When a thin (11-20)-oriented layer of GdB₂ (gadolinium diboride) (t ≈ 8 Å, outermost Gd atoms replaced with Y) is calculated with PBEsol, the work function φ is 3.07 eV.
When an Al₂CoIr(110) slab [P4/mmm] (4.1 Å thin film) is calculated with PBEsol, the work function φ is 4.89 eV.
We ran HSE06 on a ZnAu₄Ge(010) slab [Fddd] (11.3 Å thin film) and found that its work function φ is 4.89 eV.
We ran HSE06 on a Ti₂HfSi₂(100) slab [P4/mbm] (10.3 Å thin film) and found that its work function φ is 3.92 eV.
We ran PBEsol on the (100) surface of BaCuCrAs2 [I-4m2] (6.1 Å film) (remark: doubtful: the cells may differ in a second way, such as a distortion that only some of them made, so their differences needn't come from the stated change) and found that its work function φ is 3.32 eV.
We ran LDA on an AgPtZrMg(110) slab [F-43m] (7.0 Å thin film) and found that its work function φ is 3.86 eV.
We ran r2SCAN on the (001) surface of Pd8Ga2Ge [Immm] (11.4 Å film) and found that its work function φ is 4.79 eV.
We ran r2SCAN on a (001) film of La5P4As (about 11 Å thick ({110} on the underlying cubic axes)) and found that its work function φ is 3.25 eV.
We ran r2SCAN on the (100) surface of CoSn2 [I4/mcm] (6.3 Å film) and found that its work function φ is 4.25 eV.
When the (0001) facet of Ru (ruthenium) [R-3m] (4.3 Å thin film) is calculated with r2SCAN, the work function φ is 5.06 eV. As measured, Ru (P63/mmc) has a work function of 5.4 eV ((0001) face).
When the (010) surface of V5Mn6Ge [Cmmm] (18.1 Å film) is calculated with PBEsol (remark: doubtful), the work function φ is 5.06 eV.
When the (11-20) surface of BaPdAs [P-6m2] (6.5 Å film) is calculated with PBEsol, the work function φ is 3.21 eV.